Task: estimate the BLYP result for TiMnO3-II (at 4 GPa) (remark: doubtful).
Answer: electron effective mass m* 2.28 mₑ

Task: estimate the r²SCAN+rVV10 result for BN [P-6m2] (+2% biaxial strain in the (0001) plane).
Answer: theoretical direct gap Eg,dir 4.914 eV
As measured, BN (hexagonal (layered), P63/mmc) has a smallest direct gap of 6.42 eV (film, 300 K, photocurrent excitation spectroscopy).

Q: What does r2SCAN give for Al?
A: The mean atomic volume is 15.9 A^3/atom.
Experimentally, it has a volume of 16.60 Å³/atom (diffraction).

Task: estimate the Stillinger-Weber (force field) result for ordered Cd0.5Hg0.5S [P-4m2].
Answer: incompressibility 65 GPa

Task: estimate the SevenNet-0 (machine-learned potential) result for Na4RuO4 [I4/m].
Answer: second-order elastic constant C11 17.47 GPa, second-order elastic constant C12 38.64 GPa, second-order elastic constant C13 37.02 GPa, second-order elastic constant C33 91.19 GPa and second-order elastic constant C44 17.41 GPa

Task: estimate the rev-vdW-DF2 result for WSbI [P-6m2] (on the lattice of WBiI).
Answer: DOS within ~0.2 eV of EF 0.981 states/eV per atom

Task: estimate the GW (G₀W₀@PBE) result for HfBi2PbO6 [R32] (at 6 GPa).
Answer: theoretical direct gap Eg,dir 1.371 eV

Q: What does PBEsol give for Pb2HfTiO6 [P4mm] (+1.6% biaxial strain in the (110) plane)?
A: The lattice parameter along the a axis is 5.646 Å, the length of lattice vector c is 4.254 Å, the calculated density is 9.024 g/cm^3, the average nearest-neighbour interatomic distance is 2.044 Å, the shortest Pb–neighbor distance in the first coordination shell is 2.522 Å and the longest Pb–neighbour distance in the first coordination sphere is 2.879 Å.